Benchmark for C2H8CdI2N4S2 (P21/c)

Band gap. Measurements give 3.83 eV (optical gap, ultraviolet cut-off of the transmission spectrum). Calculations give 3.15 eV with PBEsol+D3(BJ), 2.80 eV with rVV10, 3.61 eV with r²SCAN+D3(BJ), 3.12 eV with DFT-PBEsol, 3.67 eV with r²SCAN+rVV10, 5.63 eV with DD-RSH-CAM, 3.23 eV with SG4 and 4.35 eV with HSE06+D3.

Volume. In the lab it is 15.94 Å³/atom (293 K, diffraction). Calculations give 15.17 Å³/atom with SevenNet-l3i5+D3(BJ) (machine-learned potential), 16.02 Å³/atom with HSE06+D3, 15.41 Å³/atom with r²SCAN+D3(BJ) and 15.46 Å³/atom with rVV10.